Experimentally, Ti (P63/mmc) has a volume of 17.66 Å³/atom (diffraction). According to spline MEAM (force field), Ti in Fm-3m has a V/N of 17.8 Å^3/atom.

According to DFT-PBEsol, ordered CoP₀.₅As₀.₅ in Pmc2₁ (ε_biax = -2.4% in the (001) plane) (remark: doubtful) has an E_strained − E_unstrained of 13.87 meV per atom.

Measurements on Au2Pb (Fd-3m) find a volume of 20.75 Å³/atom (diffraction). At the DFT-r2SCAN level, hunchunite (Au₂Pb) shows a V/N of 21.7 Å^3/atom.

According to DFT-PBE, intermetallic Sc₄Mn₂Pb₅ in Ibam has a highest spin moment of any atom of 3.530 Bohr magnetons.

According to MACE-MPA-0 (machine-learned potential), CSi₉ in R3m (remark: without LO-TO splitting) has a highest optical phonon frequency at Γ of 627 1/cm.

In the lab, ZrSiO4 (zircon, I41/amd) shows a formation enthalpy of -2035.5 kJ/mol, or -3.5161 eV/atom (298 K, drop solution calorimetry). According to DFT-PBE, ZrSiO₄ in P2 has an enthalpy of formation of -3.02 eV per atom.

At the PBE+D3(BJ) level, SiMoN₂F₄ in Amm2 (remark: doubtful) shows a hole effective mass m_h* harmonically averaged over directions of 1.645 m₀.

According to PBE+D3(BJ), ordered In₀.₅Ga₀.₅Se in R3m has a lowest zone-centre optic mode frequency (negative when imaginary) of 48.12 1/cm.

At the DFT (LDA) level, intermetallic Ag₅CuBi₂ in Pmm2 (remark: doubtful: it includes the strain energy of another functional's geometry) shows an enthalpy of formation of 0.16 eV per atom.

According to optB88-vdW, intermetallic Co₂AgCu in P6̄m2 (remark: doubtful: it includes the strain energy of another functional's geometry) has an enthalpy of formation of 0.36 eV per atom.

According to MACE-MPA-0 (machine-learned potential), Cd₂MgZnSe₄ (cadmium magnesium zinc selenide) in P222₁ (remark: without LO-TO splitting) has a highest optical phonon frequency at Γ of 278 1/cm.

According to DFT-PBEsol, ordered GeS₀.₂₅Se₀.₇₅ in P4/mmm has a V/N of 20.9 Å^3/atom.

At the PBE+D3(BJ) level, ordered WS₀.₅Se₁.₅ in C2/m (ε_biax = +1% in the (100) plane) shows a V/N of 19.5 Å^3/atom.

At the optB86b-vdW level, CrB-type CuZr (+3% (100) biaxial strain, out-of-plane dimension fixed) shows a calculated band gap of 0.00 eV.

At the GLLB-SC level, CsRbSnBr2Cl4 in I-4m2 (+4.5% shear strain between [100] and [001]) shows an average electron effective mass of 0.67 m₀.

At the PBE+D3(BJ) level, ordered AlAs₀.₂₅Sb₀.₇₅ in I4̄2m (ε_biax = -1.2% in the (001) plane) (remark: doubtful) shows an average electron effective mass of 0.33 m₀.

According to SevenNet-l3i5 (machine-learned potential), layered perovskite Li₂SrTa₂O₇ in I4/mmm (+2.4% (001) biaxial strain, out-of-plane dimension fixed) has a lowest zone-centre optic mode frequency (negative when imaginary) of -90.26 1/cm.

At the DFT-PBEsol level, intermetallic W₃Ti₂Al₄ in C222 shows a ρ of 8.990 g cm⁻³, a nearest-neighbor distance averaged over all atoms of 2.659 angstrom, an a-axis length of 4.880 angstrom, a unit cell dimension b of 8.350 angstrom, a c lattice constant of 6.846 angstrom and a mean distance d_avg of the 10 nearest atoms from the Ti site of 2.756 angstrom.

According to DFT-PBEsol, an atomically thin sheet of VS₂ (vanadium sulfide) has an electronic DOS in a window of about ±0.2 eV centered on the Fermi energy of 0.770 states/eV per atom.

According to DFT-PBEsol, HfZrGe₂O₈ in Cm (using the HfZrTi₂O₈ cell parameters) has an average electron effective mass of 0.56 m₀.

In the lab, unstrained HfO2 (phase not stated) shows a band gap of 5.5 eV (bulk). According to PW91, tetragonal HfO₂ (ε_biax = -3% in the (001) plane) has a calculated band gap of 4.77 eV.

At the WC level, C15 ThRu₂ (ε_biax = +2% in the (001) plane) (remark: doubtful: the average over energy may be far from the value at the Fermi level itself, and can even change the other way) shows an electronic DOS in a window of about ±0.2 eV centered on the Fermi energy of 1.213 states/eV per atom.

According to BLYP, NbMo₂Si₆ (niobium molybdenum silicide) in C222 has an electronic DOS in a window of about ±0.2 eV centered on the Fermi energy of 0.299 states/eV per atom.

At the DFT-PBEsol level, an atomically thin sheet of SnO (tin oxide) shows an E_vac − E_CBM of 2.52 eV.